Simulation summary

We ran r²SCAN+rVV10 on AlAsO3 (aluminum arsenite) [#182] and found that its formation energy per atom is -2.3 eV per atom. We ran r2SCAN on manganese palladium germanide (MnPdGe) [#189] and found that its average volume per atom is 15 Å^3/atom. In experiments on it, the volume is 15.17 Å³/atom (diffraction). When potassium tungsten oxide (KWO3) [#201] is calculated with r²SCAN+rVV10, the formation energy per atom is -2.3 eV per atom. We ran HSE06 on bismuth hafnium oxide (BiHf15O32) [#1] and found that its theoretical band gap is 1.6 eV. We ran HSE06+D3 on monoclinic GaTe [C2/m] and found that its theoretical band gap is 1.5 eV. Measurements on GaTe (C2/m) find a band gap of 1.8 eV (layered, 0 K). We ran r2SCAN on an isolated Pa solute atom in AlB2-type yttrium diboride and found that its solution energy of Pa on the Y site is 0.13 eV, its heat of solution of protactinium on the yttrium sublattice at the solubility limit is 0.39 eV, its change in supercell volume on replacing one yttrium atom with protactinium is 0.3 Å3 and its E_b(Pa_Y–vacancy) is -0.06 eV. When copper beryllium gallium telluride (CuBe2GaTe4) [#82] is calculated with r²SCAN+rVV10, the formation energy per atom is -0.4 eV per atom. When Cd12Hg5PbSe6S12 [#8] is calculated with r²SCAN+rVV10, the bulk modulus B_0 is 56 GPa.